{"compound": "iron monoselenide", "system": "2D sheet, in-plane strain: -0.8%, biaxial", "method": "PET-OMat-S (machine-learned potential)", "lowest optical phonon at the zone centre (negative if imaginary) [cm⁻¹]": 135.3}
{"compound": "LaCu2Si2", "space_group": "I4/mmm, #139", "system": "uniaxial [110] strain of +1.5%", "method": "PBE", "calculated band gap [eV]": 0.00, "measured": "unstrained LaCu2Si2 (ThCr2Si2 type, I4/mmm): band gap 0 eV (a metal, no gap)"}
{"compound": "TaCrMoC3", "space_group": "P3m1, #156", "method": "MACE-MPA-0 (machine-learned potential)", "formation energy [eV/atom]": -0.15}
{"compound": "Ga2AlAs2Sb", "space_group": "Cm, #8", "method": "PET-MAD-S 1.6 (machine-learned potential)", "lowest optical phonon at the zone centre (negative if imaginary) [cm⁻¹]": 54.85}
{"compound": "LaRu3Si2", "space_group": "P6/mmm", "system": "+1.5% biaxial strain in the (0001) plane", "method": "PET-MAD-S 1.6 (machine-learned potential)", "volume [Å³/atom]": 16.7, "measured": "unstrained LaRu3Si2 (P63/m): volume 16.55 Å³/atom (diffraction)"}
{"compound": "Si2CGe", "space_group": "P3m1, #156", "system": "+4.5% shear deformation between [11-20] and [1-100]", "method": "PBE", "mean distance to the nearest neighbour [Å]": 2.052, "shortest distance from C to its first shell of neighbours [Å]": 1.900, "longest distance from C to its first shell of neighbours [Å]": 2.117}
{"compound": "Zn3O4", "space_group": "Fd-3m, #227", "system": "(111) biaxial strain, ε = +2.4%", "method": "MACE-MPA-0 (machine-learned potential)", "energy relative to the unstrained cell [meV/atom]": 7.597, "mean in-plane stress, positive in tension [GPa]": 4.432}
{"compound": "SnSi5C6", "space_group": "P3m1, #156", "system": "uniaxial [0001] strain of -2%", "method": "PBE", "calculated smallest direct gap [eV]": 2.561}
{"compound": "HfTi4Nb2N7", "space_group": "R3m, #160", "method": "MACE-MPA-0 (machine-learned potential)", "lowest optical phonon at the zone centre (negative if imaginary) [cm⁻¹]": 69.47}
{"compound": "TaReS2Te2", "space_group": "P-6m2", "method": "PET-OMat-S (machine-learned potential)", "remark": "doubtful: it includes the strain energy of another functional's geometry", "formation energy [eV/atom]": -0.42}
{"compound": "InNbC2", "space_group": "P63mc", "system": "-4.5% biaxial strain in the (0001) plane, other dimensions held", "method": "PET-MAD-S 1.6+D3(BJ) (machine-learned potential)", "energy relative to the unstrained cell [meV/atom]": 73.19, "mean in-plane stress, positive in tension [GPa]": -18.61}
{"compound": "selenospinel CuRh2Se4", "system": "at 10 GPa", "method": "PBEsol", "calculated band gap [eV]": 0.00, "measured": "CuRh2Se4 (Fd-3m) at ambient pressure: band gap 0 eV (a metal, no gap)"}
{"compound": "actinium dihydride", "space_group": "Fm-3m, #225", "method": "r2SCAN", "volume [Å³/atom]": 17.3}
{"compound": "Mo2SSe2Te", "space_group": "P3m1, #156", "system": "+4.5% shear deformation between [11-20] and [0001]", "method": "MS2", "calculated band gap [eV]": 0.42}
{"compound": "CoPt2Ni", "space_group": "Cmmm, #65", "system": "+1.5% (100) biaxial strain, out-of-plane dimension fixed", "method": "PET-OMat-S (machine-learned potential)", "remark": "not the ground state", "energy relative to the unstrained cell [meV/atom]": 8.179, "mean in-plane stress, positive in tension [GPa]": 6.363}
{"compound": "rutile-type zirconium(IV) oxide", "method": "LDA", "volume [Å³/atom]": 12.4, "measured": "ZrO2 (P21/c): volume 11.73 Å³/atom (298 K, diffraction)"}
{"compound": "vacancy-ordered double perovskite potassium hexabromostannate(IV)", "space_group": "Fm-3m, #225", "method": "PBE", "remark": "doubtful", "hole mass (harmonic mean over directions) [m_e]": 1.236}
{"compound": "wurtzite zinc monoselenide", "method": "HSE06", "calculated band gap [eV]": 2.54, "measured": "band gap 2.8 eV (wurtzite, 300 K, direct)"}
{"compound": "Sc2GeHfO7", "space_group": "Cm, #8", "system": "(001) biaxial strain, ε = +2%", "method": "PET-MAD-S 1.6 (machine-learned potential)", "energy relative to the unstrained cell [meV/atom]": 7.710, "mean in-plane stress, positive in tension [GPa]": 4.454}
{"compound": "CdCuSn2O6", "space_group": "R3, #146", "method": "PBE", "density of states at the Fermi level [states/eV per atom]": 0.363, "spin polarisation near the Fermi level [%]": -100, "largest spin moment on one atom [μB]": 0.623}
{"compound": "PbSi7C8", "space_group": "P3m1, #156", "method": "SevenNet-0 (machine-learned potential)", "shear modulus (Hill average) [GPa]": 102.3, "Young's modulus (Hill average) [GPa]": 257.2, "elastic constant C11 [GPa]": 319.5, "elastic constant C12 [GPa]": 116.8, "elastic constant C13 [GPa]": 88.05, "elastic constant C33 [GPa]": 368.2}
{"compound": "In2AlAsSb2", "space_group": "Imm2", "system": "+1.2% biaxial strain in the (100) plane", "method": "revTPSS", "calculated band gap [eV]": 0.00}
{"compound": "BiRu2AsO6", "space_group": "R3, #146", "system": "at 3 GPa", "method": "PBEsol", "volume [Å³/atom]": 11.3}
{"compound": "RhCuAl", "space_group": "Fmmm", "method": "PBE", "formation energy [eV/atom]": -0.19}